When Ga2Te5 (space group #87) is calculated with HSEsol, the calculated direct gap Eg^dir is 1.48 eV, the density ρ is 6.04 g/cm^3 and the formation energy ΔEcp relative to the most competing phases is -13 meV atom⁻¹. As measured, it has a density of 5.85 g/cm³ (tetragonal). As measured, Ga2Te5 (I4/m) has a smallest direct gap of 1.36 eV (film, optical absorption corrected for scattering).

When matlockite-type SrClF (space group P4/nmm) is calculated with HSE06, the calculated direct gap Eg^dir is 7.34 eV.

When Ba(N3)2 (space group P21/m) is calculated with HSE06, the calculated direct gap Eg^dir is 5.10 eV and the calculated fundamental gap including spin–orbit effects is 5.10 eV.

When Cu2SnSeS2 (space group #36) is calculated with HSE06, the calculated direct gap Eg^dir is 0.60 eV and the calculated fundamental gap including spin–orbit effects is 0.60 eV.

We ran HSE06 on LiCrTiO4 (space group Imma) and found that its calculated direct gap Eg^dir is 3.63 eV.

When SrTiO3 (space group #161) is calculated with HSE06, the calculated direct gap Eg^dir is 3.66 eV, the calculated fundamental gap including spin–orbit effects is 3.64 eV, the density ρ is 5.14 g/cm^3 and the formation energy ΔEcp relative to the most competing phases is -36 meV atom⁻¹. Experiment gives SrTiO3 (Pm-3m) a smallest direct gap of 3.74 eV (photoelectrolysis quantum efficiency), a band gap of 3.2 eV (powder, photoelectrochemical photocurrent spectrum) and a density of 5.12 g/cm³ (293 K).

When K2Sn2Se3 (space group #199) is calculated with HSE06, the calculated direct gap Eg^dir is 1.54 eV and the calculated fundamental gap including spin–orbit effects is 1.30 eV.

We ran HSE06 on In4AsP3 (space group Amm2) and found that its calculated direct gap Eg^dir is 1.05 eV, its calculated fundamental gap including spin–orbit effects is 0.99 eV, its density ρ is 4.94 g/cm^3 and its formation energy ΔEcp relative to the most competing phases is 6 meV atom⁻¹.

We ran HSE06 on Ba3Mn2O8 (space group #166) and found that its calculated direct gap Eg^dir is 3.68 eV.

We ran HSE06 on stannite Cu2ZnSiTe4 (space group I-42m) and found that its calculated direct gap Eg^dir is 1.11 eV and its calculated fundamental gap including spin–orbit effects is 0.80 eV. In experiments on it, the band gap is 1.47 eV (tetragonal).

When olivine-type NaSmGeO4 is calculated with HSE06 (remark: 4f levels left out), the calculated direct gap Eg^dir is 5.53 eV and the calculated fundamental gap including spin–orbit effects is 5.38 eV.

We ran HSE06 on cubic perovskite SrGeO3 and found that its calculated direct gap Eg^dir is 2.80 eV, its calculated fundamental gap including spin–orbit effects is 2.08 eV, its density ρ is 6.32 g/cm^3 and its formation energy ΔEcp relative to the most competing phases is 123 meV atom⁻¹. Experimentally, it has a smallest direct gap of 3.5 eV (cubic perovskite) and a band gap of 2.8 eV (cubic perovskite). Experimentally, SrGeO3 (triclinic, P-1) has a density of 4.47 g/cm³ (direct density measurement).

When AgCuHgSnTe4 (space group #82) is calculated with HSE06+D3, the calculated direct gap Eg^dir is 0.43 eV, the calculated fundamental gap including spin–orbit effects is 0.19 eV, the density ρ is 6.84 g/cm^3 and the formation energy ΔEcp relative to the most competing phases is 25 meV atom⁻¹.

When inverse perovskite Sr3GeO (space group #62) is calculated with HSE06, the calculated direct gap Eg^dir is 0.76 eV, the calculated fundamental gap including spin–orbit effects is 0.71 eV, the density ρ is 4.52 g/cm^3 and the formation energy ΔEcp relative to the most competing phases is -12 meV atom⁻¹.

We ran HSE06 on wurtz-stannite Ag2CdSiS4 and found that its calculated direct gap Eg^dir is 2.23 eV and its calculated fundamental gap including spin–orbit effects is 2.23 eV. As measured, Ag2CdSiS4 (Pmn21) has a band gap of 2.56 eV (powder, diffuse reflectance).

When Hf(CN2)2 (space group #60) is calculated with HSE06, the calculated direct gap Eg^dir is 3.86 eV and the calculated fundamental gap including spin–orbit effects is 3.86 eV.

We ran HSE06 on Mg4TiN4 (space group #2) and found that its calculated direct gap Eg^dir is 2.90 eV.

We ran r2SCANh on CuCdVO4 (space group Cmcm) and found that its calculated direct gap Eg^dir is 2.13 eV, its density ρ is 5.55 g/cm^3 and its formation energy ΔEcp relative to the most competing phases is 24 meV atom⁻¹.

We ran HSE06 on monoclinic double perovskite Sr2CaMoO6 and found that its calculated direct gap Eg^dir is 3.83 eV. In experiments on it, the band gap is 2.7 eV (powder, diffuse reflectance).

When ordered In1.5Ga0.5O3 (space group #148) is calculated with HSE06, the calculated direct gap Eg^dir is 3.08 eV.

When CaSn2O5 (space group #63) is calculated with HSE06, the calculated direct gap Eg^dir is 3.29 eV.

When Bi7AlGe6O24 (space group #146) is calculated with r2SCANh, the calculated direct gap Eg^dir is 4.87 eV, the calculated fundamental gap including spin–orbit effects is 4.42 eV, the density ρ is 6.64 g/cm^3 and the formation energy ΔEcp relative to the most competing phases is 59 meV atom⁻¹.

We ran HSE06 on Sr3SbP (space group #14) and found that its calculated direct gap Eg^dir is 1.29 eV and its calculated fundamental gap including spin–orbit effects is 1.28 eV.

When LuMgGaS4 (space group #74) is calculated with HSE06, the calculated direct gap Eg^dir is 1.95 eV.

We ran HSE06+D3 on tetragonal BiOBr (space group P4/nmm) and found that its calculated direct gap Eg^dir is 3.30 eV, its calculated fundamental gap including spin–orbit effects is 2.67 eV, its density ρ is 8.45 g/cm^3 and its formation energy ΔEcp relative to the most competing phases is -94 meV atom⁻¹. In experiments on it, the smallest direct gap is 3.0 eV (293 K, optical absorption), the band gap is 2.8 eV and the density is 8.08 g/cm³ (tetragonal, 298 K).

When LuBi2O4Cl (space group #123) is calculated with HSE06, the calculated direct gap Eg^dir is 2.74 eV and the calculated fundamental gap including spin–orbit effects is 2.26 eV.

When Cs2AgVS4 (space group #70) is calculated with HSE06, the calculated direct gap Eg^dir is 2.60 eV.

When As2Te2Se (space group #166) is calculated with HSE06, the calculated direct gap Eg^dir is 0.94 eV.

We ran HSE06 on Bi4Te3S3 (space group R3m) and found that its calculated direct gap Eg^dir is 0.66 eV and its calculated fundamental gap including spin–orbit effects is 0.09 eV. In the lab, Bi2Te1.5S1.5 (alloy, R-3m) shows a band gap of 0.2 eV (ARPES at 10-80 K).

When Ba2ZnO3 (space group #15) is calculated with HSE06, the calculated direct gap Eg^dir is 4.44 eV, the calculated fundamental gap including spin–orbit effects is 4.43 eV, the density ρ is 6.15 g/cm^3 and the formation energy ΔEcp relative to the most competing phases is -18 meV atom⁻¹.

We ran HSE06 on PrCuS2 (space group #14) (remark: 4f levels left out) and found that its calculated direct gap Eg^dir is 2.04 eV.

We ran r2SCAN on ZrCuSiAs-type LaZnAsO (space group #129) and found that its calculated direct gap Eg^dir is 0.88 eV. In the lab, it shows a band gap of 1.5 eV (tetragonal ZrCuSiAs-type, quoted from earlier work).